Computed values

1. rutile GeO2 [P42/mnm], +1.5% shear strain between [001] and [110]: SOGGA11 (remark: without LO-TO splitting) highest Γ-point phonon frequency 808 cm-1; vs expt.: unstrained GeO2 (rutile-type, P42/mnm): highest zone-centre phonon 873 cm⁻¹ (300 K, micro-Raman spectroscopy)
2. InV3 [Pm-3n], at 6 GPa: HSEsol+SOC (remark: without LO-TO splitting) highest Γ-point phonon frequency 274 cm-1